DFT results

[PBEsol+DMFT] Fe2SbO (I4_1/amd, tetragonal), at the lattice parameters of Fe2BiO: largest local d moment surviving at long times in the paramagnet = 2.436 μB, largest instantaneous d-shell magnetic moment = 2.722 μB
[PET-OMat-S (machine-learned potential)] URh2Si2 (P4/nmm, tetragonal): wavenumber of the lowest-lying optical phonon at the Brillouin zone centre (negative if imaginary) = 57.71 cm-1
[r2SCAN+D4] sodium hydrosulfide (P4/nmm, tetragonal): heat of formation = -0.82 eV atom⁻¹; vs experimental value: NaHS (R-3m): formation enthalpy = -237.23 kJ/mol, or -0.81957 eV/atom (298 K)
[WC] Ti2CrRuN4 (P-6m2, hexagonal): density of states within about 0.2 eV of the Fermi energy = 0.653 states/eV per atom
[r2SCAN+SOC] Fr4CdP2 (R-3m, rhombohedral): heat of formation = -0.41 eV atom⁻¹
[GGA-PBEsol] CaMgCoGa2 (P4/mmm, tetragonal): density of states within about 0.2 eV of the Fermi energy = 0.749 states/eV per atom, spin polarization ratio near the Fermi energy = -0.92 %, maximum local spin moment = 0.137 μB
[GGA-PBEsol] CoAu2Ni3Si6 (P4mm, tetragonal): V/N = 12.9 Å³ per atom
[DFT-LDA] W4Mn3 (R-3m, rhombohedral): net spin moment = 0.56 μB/atom
[HSE] VSnO4 (Pmc2_1, orthorhombic): maximum local spin moment = 0.870 μB
[PBEsol+SOC] CdCoAl4O8 (F-43m, cubic): maximum local spin moment = 2.536 μB, maximum absolute m_orb over all atomic sites = 0.177 μB
[TM] Hf5Se9Te (P3m1), +1% biaxial strain in the (0001) plane: density of states within about 0.4 eV of the Fermi energy = 0.175 states/eV per atom
[GGA-PBEsol] V6CrRu (Cmmm, orthorhombic), under an applied pressure of 20 GPa: density of states within about 0.2 eV of the Fermi energy = 0.906 states/eV per atom
[DFT-LDA] Sc2Au2Ag3 (C2/m, monoclinic) (remark: doubtful: it includes the strain energy of another functional's geometry): heat of formation = -0.48 eV atom⁻¹
[r²SCAN] NbTa2W8 (C2/m, monoclinic): average distance from the Nb site to its 8 nearest neighbors = 2.779 Å
[HSE] LaPdZn (Pnma), -1% uniaxial strain along [001]: V/N = 21.9 Å³ per atom
[r²SCAN] sellaite (magnesium fluoride), (110) biaxial strain, ε = +1%: V/N = 11.0 Å³ per atom; vs experimental value: unstrained MgF2 (P42/mnm): volume = 10.87 Å³/atom (diffraction)
[DFT-LDA] C2N4O4Te3 (C2/c, monoclinic), -1.2% [010] uniaxial strain: theoretical VBM–CBM gap = 0.71 eV
[r²SCAN] ScIn3C3 (P6_3/mmc, hexagonal): directionally averaged hole effective mass (harmonic mean) = 0.202 m_e
[r²SCAN] Na2AlNiO4 (P2/m, monoclinic), under an applied pressure of 2 GPa (remark: not the ground state): maximum local spin moment = 0.896 μB
[PET-OMat-S (machine-learned potential)] CuCo2CrO4 (C2/m, monoclinic): V/N = 10.5 Å³ per atom
[SevenNet-l3i5 (machine-learned potential)] Pt5Cu7 (Cmmm): isotropic shear modulus μ (Hill approximation) = 45.59 GPa, VRH-averaged elastic modulus E = 127.0 GPa, Voigt-Reuss-Hill Poisson ratio ν_VRH = 0.393, longitudinal sound speed in the polycrystalline material = 4.234 km/s, transverse acoustic velocity v_T in polycrystalline form = 1.778 km/s, θ_D from the mean sound velocity = 250.6 K
[GGA-PBEsol] LaRuPbSi (P21/m), +2% uniaxial strain along [010], other dimensions held: density of states within about 0.2 eV of the Fermi energy = 0.425 states/eV per atom, energy relative to the unstrained structure = 4.407 meV per atom, tension-positive uniaxial stress = 3.200 GPa
[GGA-PBEsol] ordered Ta0.6Nb0.4C (Immm, orthorhombic): density of states within about 0.2 eV of the Fermi energy = 0.328 states/eV per atom, isotropic shear modulus μ (Hill approximation) = 225.4 GPa, VRH-averaged elastic modulus E = 552.5 GPa, Voigt-Reuss-Hill Poisson ratio ν_VRH = 0.226, longitudinal sound speed in the polycrystalline material = 7.299 km/s, transverse acoustic velocity v_T in polycrystalline form = 4.345 km/s
[vdW-DF-C09] Ti2NbNi3Cu3Al3 (Imm2, orthorhombic), under an applied pressure of 5 GPa: density of states within about 0.4 eV of the Fermi energy = 0.371 states/eV per atom